We ran DFT-PBEsol on Pt5Al6 [Immm] (remark: without LO-TO splitting) and found that its top zone-centre optical mode is 360 cm^-1.

When NaBiPb₂O₆ [C2/m] is calculated with MACE-MPA-0 (machine-learned potential) (remark: without LO-TO splitting), the top zone-centre optical mode is 493 cm^-1.

When HfTi2Cr2N5 [R3m] is calculated with SevenNet-l3i5 (machine-learned potential) (remark: without LO-TO splitting), the top zone-centre optical mode is 585 cm^-1.

When CO₂ [P4₂/mnm] is calculated with rVV10 (remark: without LO-TO splitting), the top zone-centre optical mode is 2304 cm^-1. In the lab, CO2 (alpha-CO2 (cubic), Pa-3) shows a highest zone-centre phonon of 2344 cm⁻¹ (film, 65 K, infrared transmission spectroscopy).

When HfZrRuCo [F-43m] is calculated with MACE-MPA-0 (machine-learned potential) (remark: without LO-TO splitting), the top zone-centre optical mode is 177 cm^-1.

When MgCd₂Sn₂S₅ [R3̄m] is calculated with DFT-PBEsol (remark: without LO-TO splitting), the top zone-centre optical mode is 295 cm^-1.

We ran DFT (r2SCAN) on Hg3MgSTe3 [R3m] (remark: without LO-TO splitting) and found that its top zone-centre optical mode is 264 cm^-1.

When NbS2H [R3m] is calculated with HSE06+D3(BJ) (remark: without LO-TO splitting), the top zone-centre optical mode is 1530 cm^-1.

When C₄H₈N₂OS [P2₁/c] (at 2 GPa) is calculated with PET-OMAD-S+D3(BJ) (machine-learned potential) (remark: without LO-TO splitting), the top zone-centre optical mode is 3334 cm^-1.

We ran SevenNet-0+D3(BJ) (machine-learned potential) on ZnGa2AsPO7 [R3] (remark: without LO-TO splitting) and found that its top zone-centre optical mode is 890 cm^-1.

When Cu₄AgAl [C2/m] is calculated with PET-OMAD-S (machine-learned potential) (remark: without LO-TO splitting), the top zone-centre optical mode is 289 cm^-1.

We ran PET-OMat-S (machine-learned potential) on Hf3Rh [Cmcm] (remark: without LO-TO splitting) and found that its top zone-centre optical mode is 162 cm^-1.

We ran DFT-PBEsol on TaNbNiAl₅ [Pmm2] (remark: without LO-TO splitting) and found that its top zone-centre optical mode is 390 cm^-1.

When MnCo₂Ni [I4̄m2] is calculated with DFT-PBEsol (remark: without LO-TO splitting), the top zone-centre optical mode is 298 cm^-1.

When ZnGeSi₂N₄ [I4̄] is calculated with PET-OMat-S (machine-learned potential) (remark: without LO-TO splitting), the top zone-centre optical mode is 861 cm^-1.

When MnFe₃PtNi₃ [Imm2] is calculated with PET-OMat-S (machine-learned potential) (remark: without LO-TO splitting), the top zone-centre optical mode is 272 cm^-1.